First-principles data

HSE06 hybrid DFT run on trigonal CaAgAs (space group P31m, no. 157), V_As⁰ center (next to 6 Ag and 3 Ca), 27-atom host supercell (remark: doubtful) finished: net spin magnetisation per cell = 0.000 Bohr magnetons, maximum site-projected spin moment = 0.000 Bohr magnetons
DFT (PBE) run on fluorite-type Al2Cu, Co_Cu center, with 12.5% cobalt finished: density of states N(E) averaged over approximately E_F ± 0.4 eV = 0.350 states/eV per atom
rev-vdW-DF2 run on CdI2-type MgI2, atomically thin sheet, 1 monolayer finished: calculated lowest direct band-gap energy E_dir = 3.975 eV
DFT (PBE) run on L21 NbFe2Al, V_Nb⁰ center, 32-atom host supercell finished: average nearest-neighbor outward relaxation at the defect site = -0.044 Å, largest atomic shift in the host crystal = 0.044 Å
PBE+D3(BJ) run on AlN (space group Fm-3m), (110) surface, 7.2 Å film finished: electron affinity (EA) = 3.70 eV; vs lab value: AlN (wurtzite, P63mc): electron affinity = 1.9 eV (298 K)
DFT-LDA run on 1T-TaSe2 finished: density of states N(E) averaged over approximately E_F ± 0.4 eV = 0.476 states/eV per atom
PBE0@PBE run on KSbS2 (space group C2/c), (001) surface, 11.7 Å film finished: valence band maximum below the vacuum level = 5.53 eV
AM05 run on zinc-blende CdTe (space group F-43m, no. 216) finished: longitudinal acoustic velocity (polycrystalline average) = 3.175 km s⁻¹, shear sound speed (polycrystalline) = 1.585 km s⁻¹, Debye temperature Θ_D from the average sound velocity = 162.4 K; vs lab value: longitudinal speed of sound = 3.4 km/s (zincblende, 300 K), transverse speed of sound = 1.7 km/s (zincblende, 300 K), Debye temperature = 163 K (sphalerite, 0 K)
DFT (PBEsol) run on trigonal RuIr2Si6 (space group P-3m1, no. 164), Ru_Si⁰ center (next to 4 Ir), 36-atom cell, chemical potentials of the pure elements finished: energy of formation = 1.21 eV
MACE-MPA-0 (machine-learned potential) run on Hf8B3NO4 (space group R-3m) finished: B_0 = 162 GPa
r2SCAN meta-GGA run on tetragonal TiNbW2Al12 (space group I4/mmm, no. 139) finished: density of states N(E) averaged over approximately E_F ± 0.4 eV = 0.268 states/eV per atom
HSEsol run on orthorhombic BPS4 (space group I222, no. 23), with +2.4% equibiaxial strain applied parallel to (001) finished: calculated largest E_g near the Fermi energy = 2.926 eV, calculated energy separation between the highest filled and lowest empty states = 2.926 eV; vs lab value: unstrained BPS4 (alloy, Ibam): band gap = 3.3 eV (UV-vis-NIR spectroscopy)
WC run on trigonal CdSn2Te3(10-10) slab (space group P-3m1, no. 164), d_slab = 7.8 Å finished: surface energy σ = 0.45 J/m^2
HSE06@PBE run on tetragonal KAlF4 (space group I-4m2, no. 119) finished: calculated E_g = 8.63 eV
DFT (PBE) run on hexagonal LiO(11-20) slab, d_slab = 7.9 Å finished: calculated E_g = 1.87 eV; vs lab value: bulk LiO (P63/mmc): optical gap = 3.0 eV (powder, 295 K, UV/Vis diffuse reflectance)
PBE+D3(BJ) run on hexagonal LiS (space group P-62m, no. 189) (remark: doubtful: it includes the strain energy of another functional's geometry) finished: E_f = -1.05 eV/atom